Calculated properties

Formula & Space group & System & Functional & Remark & Result & expt. \\
\hline
ordered Na$_{0.75}$Li$_{0.25}$Br$_{0.5}$Cl$_{0.5}$ & Cmm2, no. 35 & - & DFT (PBEsol) & doubtful: it includes the strain energy of another functional's geometry & energy of mixing from Na3LiBr4 and Na3LiCl4 in the P-43m structure 2.673 meV/atom & - \\
Na$_{2}$SeO$_{4}$ & Fddd, no. 70 & - & r2SCAN meta-GGA & - & lattice constant a 6.085 Å; lattice constant b 10.07 Å; lattice constant c 12.54 Å; density 3.267 g/cm³; mean distance to the nearest neighbour 1.845 Å; shortest distance between two atoms 1.656 Å & a = 6.099, b = 10.163, c = 12.59 Å (diffraction, on the paper's own axes), density 3.213 g/cm³ (orthorhombic) \\
HfZrCN & P3m1 & - & DFT (PBE) & - & density of states within about 0.4 eV of the Fermi level 0.306 states/eV per atom & - \\
AuCdSn$_{2}$ & P$\bar{3}$m1, no. 164 & Mg dopant on a Cd site (MgCd), substitution level 1/9 & DFT (PBEsol) & - & density of states within about 0.4 eV of the Fermi level 0.364 states/eV per atom & - \\
(11$\bar{2}$0) AgInTe$_{2}$ surface & R3m, no. 160 & slab thickness = 4.4 Å & PW91 & - & electron affinity 3.91 eV & - \\
(100) PtNiSi$_{2}$ surface & Pmn2$_{1}$, no. 31 & slab thickness = 5.2 Å & r²SCAN+rVV10 & doubtful: it includes the strain energy of another functional's geometry & surface energy 1.96 J/m2 & - \\
(11$\bar{2}$0) CaCuP surface & P6$_{3}$/mmc, no. 194 & slab thickness = 6.0 Å & r2SCAN meta-GGA & - & electron affinity 3.42 eV & - \\
SrCuFeO3 & Amm2 & (010) surface, 3.9 Å film & MACE-MPA-0 (machine-learned potential) & - & surface energy 0.78 J/m2 & - \\
(11$\bar{2}$0) Al$_{3}$NPAs surface & P3m1, no. 156 & slab thickness = 5.5 Å & DFT (PBEsol) & - & surface energy 0.66 J/m2 & - \\
(10$\bar{1}$0) epsilon-TaN surface & P$\bar{6}$2m, no. 189 & slab thickness = 16.5 Å & RPBE & - & density of states within about 0.2 eV of the Fermi level 0.244 states/eV per atom & - \\
CsKRb2I2Br2 & I-4m2 & - & DFT (PBE) & - & highest zone-centre vibration of the computed cell 110.1 cm⁻¹; energy of mixing from CsRb3I2Br2 and CsK3I2Br2 in the I4/mmm structure 2.719 meV/atom & - \\
ordered TaAs$_{0.5}$P$_{0.5}$ & - & film with its surfaces parallel to the (010) planes, ~8 Å slab cut parallel to the {100} planes of the tetragonal parent structure & PW91 & - & work function 4.73 eV & - \\
LiOH & - & neutral missing Li atom (VLi) in a sheet, 24-atom supercell, referenced to the pure elements & SCAN & doubtful: it includes the strain energy of another functional's geometry & formation energy 5.54 eV & - \\
FePd & R$\bar{3}$m, no. 166 & Pt dopant on a Fe site (PtFe), substitution level 1/16 & DFT (PBE) & - & lattice constant a 2.720 Å; lattice constant c 13.11 Å; mean distance from the doped site to its 12 nearest neighbours 2.743 Å; change in volume per atom 0.816 % & - \\
epsilon-InSe & - & Bi dopant on a Se site (BiSe) (site 1 of 2), Bi doping level: 6.25% & PBE+D3(BJ) & - & lattice constant a 4.049 Å; lattice constant c 16.57 Å; mean distance from the doped site to its 3 nearest neighbours 2.876 Å; change in volume per atom 1.328 % & - \\
ScSbSe$_{2}$Te & R3m, no. 160 & - & PET-OMat-S+D3(BJ) (machine-learned potential) & - & formation energy -0.82 eV/atom & - \\